TiSi2 in Fddd, orthorhombic, (011) surface, outer planes as cut: Si2/Ti2/Si2/Si2 at depths of 0.0/1.0/1.9/3.0 Å, axes: 4.8 × 8.3 × 8.5 Å | RPBE//rev-vdW-DF2 (remark: not checked against measurements) | E_vac − E_F 4.77 eV [experiment: TiSi2 (Fddd): work function 3.95 eV]
IrSi in Pnma, (110) surface, outer planes as cut: Ir2/Si/Si/Ir2 at depths of 0.0/0.5/0.9/1.4 Å, axes: 5.6 × 3.3 × 6.3 Å | optB88-vdW//rev-vdW-DF2 (remark: not checked against measurements) | E_vac − E_F 5.09 eV [experiment: IrSi (Pnma): work function 5.08 eV (photoemission in UHV)]
Al3Ni2 in P-3m1, trigonal, (11-21) surface, outer planes as cut: Al/Ni/Al/Ni at depths of 0.0/0.4/0.7/0.9 Å, axes: 4.0 × 4.0 × 4.9 Å | optB88-vdW//rev-vdW-DF2 (remark: not checked against measurements) | E_vac − E_F 4.65 eV
Pd2Si in P-62m, (0001) surface, outer planes as cut: Pd3Si/Pd3Si2/Pd3Si/Pd3Si2 at depths of 0.0/1.7/3.5/5.2 Å | optB88-vdW//rev-vdW-DF2 (remark: not checked against measurements) | E_vac − E_F 4.88 eV [experiment: Pd2Si (P-62m): work function 5.1 eV]
AlRu in Pm-3m, cubic, (6 5 -1)-oriented surface, unreconstructed (110) vicinal | r2SCAN+rVV10 on rescaled PBEsol geometries (remark: not checked against measurements; run without spin, though a magnetic state lies lower) | E_vac − E_F 4.78 eV
Al5W in P6322, hexagonal, (10-11) surface, outer planes as cut: Al/Al/Al/Al at depths of 0.0/0.3/0.6/0.9 Å, number 2 by rising energy of 2 such terminations, which differ deeper down | RPBE//rev-vdW-DF2 (remark: not checked against measurements) | E_vac − E_F 4.51 eV
Al in Fm-3m, cubic, (111) surface, non-reconstructed | PBEsol (remark: not checked against measurements) | E_vac − E_F 4.10 eV [experiment: work function 4.26 eV ((111) face)]
CoSi2, (111) surface, fluorite structure, unreconstructed, terrace ending in a whole Si-Co-Si layer | r2SCAN+rVV10 on rescaled PBEsol geometries (remark: not checked against measurements) | E_vac − E_F 5.29 eV
TiSi in Pnma, (011) surface, outer planes as cut: Si2/Ti2/Ti2/Si2 at depths of 0.0/0.8/1.5/2.3 Å, axes: 6.5 × 3.6 × 5.0 Å | RPBE//rev-vdW-DF2 (remark: not checked against measurements) | E_vac − E_F 4.44 eV
TiN in Fm-3m, (9 -1 1) surface, unreconstructed, vicinal to (100), second lowest-energy edge termination in PBEsol at midway chemical potentials, whose least coordinated atom is Ti with 3 neighbours, with 0.5 fewer N atoms per period than the crystal and its terraces would have | PBEsol (remark: not checked against measurements) | E_vac − E_F 3.17 eV
Cu(100) with Mg on 1/4 of the lattice sites of the first layer | RPBE (remark: the added element's arrangement is assumed) | E_vac − E_F 3.83 eV
Ru in P63/mmc, hexagonal, (1 1 -2 11)-oriented surface, unreconstructed (0001) vicinal | RPBE on rescaled PBEsol geometries (remark: not checked against measurements) | E_vac − E_F 4.42 eV
RhSi in Pnma, orthorhombic, (011) surface, outer planes as cut: Rh2/Si2/Si2/Rh2 at depths of 0.0/0.7/1.8/2.5 Å, axes: 5.6 × 3.1 × 6.4 Å | optB88-vdW//rev-vdW-DF2 (remark: not checked against measurements) | E_vac − E_F 4.67 eV
PtSi in Pnma, (102) surface, outer planes as cut: Si/Si/Pt/Si at depths of 0.0/0.1/0.3/0.4 Å, axes: 5.7 × 3.6 × 6.0 Å | r2SCAN+rVV10//rev-vdW-DF2 (remark: not checked against measurements) | E_vac − E_F 5.13 eV [experiment: PtSi (Pnma): work function 5.4 eV (300 K)]
HfSi in Pnma, (210) surface, outer planes as cut: Hf2/Hf2/Si2/Si2 at depths of 0.0/0.5/0.7/2.4 Å, axes: 6.9 × 3.8 × 5.2 Å | optB88-vdW//rev-vdW-DF2 (remark: not checked against measurements) | E_vac − E_F 3.72 eV
Co(0001) with Al on 1/4 of the lattice sites of the first layer | RPBE (remark: the added element's arrangement is assumed) | E_vac − E_F 4.57 eV